r²SCAN+rVV10 gives Ca2La4Sb3O2 in I4/mmm a density of states at the Fermi level of 0.25 per eV per atom.
r2SCAN meta-GGA predicts that Na2LiF3 in Immm has a mh* along a of 3.0 m_e, a hole effective mass along b of 8.3 m_e and a c-axis hole effective mass of 19 m_e.
r2SCAN meta-GGA gives Li2CuO2F in C2/m, #12 a DOS effective mass md* of the conduction band of 6.1 m_e, a conduction-band effective DOS at 300 K of 3.7e+20 cm⁻³, a ΔE to next CB of 0.32 eV, a hole mass of 2.7 m_e, a valence band DOS mass of 5.2 m_e and an effective density of states at the valence band edge at 300 K of 3e+20 cm⁻³.
r²SCAN+U predicts that Fe4O3F5 in Cmcm has an effective density of states at the valence band edge at 300 K of 7.4e+20 cm⁻³, an energy separation to the next valence band of the same spin of 0.00 eV and an absolute VBM↑–VBM↓ separation of 1.04 eV.
HSE06 hybrid DFT predicts that SiSe2 in I4/mcm has a theoretical bandgap of 2.51 eV. Experiment gives SiSe2 (phase not stated) a band gap of 2.4 eV.
r2SCAN meta-GGA predicts that Ca5Pt4 in C2/m, #12 has a 11 component of the elastic stiffness tensor in Voigt notation of 81.7 GPa, a 12 component of the elastic stiffness tensor in Voigt notation of 56.9 GPa, a 13 component of the elastic stiffness tensor in Voigt notation of 51.1 GPa, a 22 component of the elastic stiffness tensor in Voigt notation of 86.4 GPa, a 23 component of the elastic stiffness tensor in Voigt notation of 51.8 GPa and a 33 component of the elastic stiffness tensor in Voigt notation of 84.6 GPa.
r²SCAN+U predicts that YCoF6 in C2, #5 has a magnetic moment per atom of 0.00 Bohr magnetons per atom.
r2SCAN meta-GGA predicts that AgSiP in R3m, #160 has an electron effective mass of 0.19 m_e.
r²SCAN+U+rVV10 predicts that TlHgCoCl5 in C2/c, #15 has an E_form of -0.94 eV/atom.
r2SCAN meta-GGA predicts that TcAlGe in I4mm, #107 has a pressure coefficient of the band gap dE_g/dP of -0.1 meV/GPa, a theoretical bandgap volume deformation potential αV of 0.03 eV, a theoretical dE_g^dir/d ln V of -1.32 eV and a bulk modulus (K) of 189 GPa.
r2SCAN meta-GGA predicts that LuCuSeS in P3m1, #156 has a VB1–VB2 splitting of 0.00 eV.
r²SCAN+rVV10 gives La6SbAs2S3 in C2/m, #12 a 44 component of the elastic stiffness tensor in Voigt notation of 75.6 GPa, a 55 component of the elastic stiffness tensor in Voigt notation of 34.0 GPa, a 66 component of the elastic stiffness tensor in Voigt notation of 31.1 GPa, a 15 component of the elastic stiffness tensor in Voigt notation of 21.2 GPa, a 25 component of the elastic stiffness tensor in Voigt notation of -10.5 GPa and a 35 component of the elastic stiffness tensor in Voigt notation of -7.5 GPa.
r2SCAN meta-GGA predicts that ZnO in P3m1, #156 has a B/G ratio of 3.59, a longitudinal elastic wave velocity (vl) of 5.99 km/s, a shear sound velocity of 2.70 km/s, an average acoustic velocity of 3.05 km/s, a θ_Debye of 398 K and an amorphous limit of the lattice thermal conductivity of 1.2 W m⁻¹ K⁻¹. Experiment gives ZnO (P63mc) a longitudinal speed of sound of 6.37 km/s (303 K), a transverse speed of sound of 2.84 km/s (Voigt-Reuss-Hill average of measured elastic constants) and a Debye temperature of 416 K.
r2SCAN meta-GGA gives Zr5Ga2Ge in I4/mcm, #140 a magnitude of e²qQ/h at the Ge site of 9.87 MHz and a highest Ge NQR frequency of 1.65 MHz.
r²SCAN+rVV10 gives LiSc3I8 in R-3m, #166 a magnetic moment per atom of 0.17 Bohr magnetons per atom.
r²SCAN+rVV10 gives C10H10Br2N2O3 in P-1, #2 a 24 component of the elastic stiffness tensor in Voigt notation of 0.2 GPa, a 25 component of the elastic stiffness tensor in Voigt notation of -0.3 GPa, a 26 component of the elastic stiffness tensor in Voigt notation of -1.9 GPa, a 34 component of the elastic stiffness tensor in Voigt notation of 2.5 GPa, a 35 component of the elastic stiffness tensor in Voigt notation of -4.5 GPa and a 36 component of the elastic stiffness tensor in Voigt notation of 0.4 GPa.
r2SCAN meta-GGA gives Pd3Sn2As in Cmc21 an optical reflectivity R at 450 nm of 55 %, an optical reflectivity R at 550 nm of 59 %, an optical reflectivity R at 633 nm of 58 % and an optical reflectivity R at 650 nm of 59 %.
r2SCAN meta-GGA gives LaMgPtZn2 in Imm2, #44 a wavelength at the reflectance minimum of 400 nm and a dip reflectance of 44 %.
r2SCAN meta-GGA gives Ag3Bi2SnSe6 in C2/m, #12 an EFG tensor eigenvalue Vzz for Bi of 1.61 ×10²¹ V/m², a (Vxx − Vyy)/Vzz at the Bi site of 0.72, a magnitude of e²qQ/h at the Bi site of 16.4 MHz, a highest Bi NQR frequency of 2.62 MHz, an EFG tensor eigenvalue Vzz for Sn of -0.55 ×10²¹ V/m² and a (Vxx − Vyy)/Vzz at the Sn site of 0.88.
r2SCAN meta-GGA predicts that GaPaS4 in I41/amd has an energy above the hull (EAH) of 64 meV/atom, a cohesive energy per atom of 4.81 eV/atom, a density of 4.93 g/cc and a formation energy with SOC of -1.315 eV/atom.
r2SCAN meta-GGA predicts that the 119Sn Mössbauer spectrum of NbRhSn in F-43m has a Sn IS vs. CaSnO3 or SnO2 of 1.47 mm/s and a tin quadrupole splitting Δ of 0.00 mm/s.
r2SCAN meta-GGA predicts that ScMn12 in I-4m2, #119 has a density of states at the Fermi level of 0.34 per eV per atom.
r2SCAN meta-GGA gives IrGa2 in Cmcm a Re εr at 633 nm wavelength of 11 and an imaginary dielectric function ε2(633 nm) of 12.
r2SCAN meta-GGA gives Pd6AlGe in P4/mmm, #123 (remark: metallic, and in good metals electrons carry most of the heat) a B/G ratio of 3.49, a longitudinal elastic wave velocity (vl) of 4.87 km/s, a shear sound velocity of 2.22 km/s, an average acoustic velocity of 2.50 km/s, a θ_Debye of 304 K and an amorphous limit of the lattice thermal conductivity of 0.86 W m⁻¹ K⁻¹.
r2SCAN meta-GGA predicts that CuPtIrS4 in Imma, #74 has an electronic band gap at the r2SCAN level without SOC of 0.30 eV.
r²SCAN+U+rVV10 predicts that K3Mo2Cl9 in P63/m has a maximum sphere-projected spin moment of 2.04 μB and an energy of the lowest competing magnetic order relative to the lowest altermagnetic order of -1.6 meV per magnetic atom.
r2SCAN meta-GGA gives Pd6Au2BP in R-3, #148 an Im ε_inter at ħω = 3 eV of 13 and an Im ε_inter at ħω = 5 eV of 7.1.
r2SCAN meta-GGA gives CaRu6As4 in P-6m2, #187 a density of states at the Fermi level of 0.45 per eV per atom.
r2SCAN meta-GGA predicts that Ba4Ir3O10 in P21/c, #14 has a solar energy absorption of an opaque layer of 76 %, a visible light transmission (VLT) through a 10 nm film of 89 %, a hyperbolic bandwidth of 0.05 eV and an average interband ε₂ between 800 and 2500 nm of 7.1.
r2SCAN meta-GGA predicts that YV2Al20 in Fd-3m has a mean atomic volume of 16.2 A^3/atom. When YV2Al20 (Fd-3m) is measured, the volume is 16.70 Å³/atom (diffraction).
r²SCAN+rVV10 shifted to the HSE06 gap predicts that ordered Rb0.5K0.5TlTe in P-3m1, #164 has a refractive index at 589 nm (E ⊥ c) of 3.64 and an index of refraction for c-polarized light (589 nm) of 3.80.
r2SCAN meta-GGA gives Mg8Cu2Au in C2/m, #12 a hyperbolic bandwidth of 0.00 eV and an average interband ε₂ between 800 and 2500 nm of 45.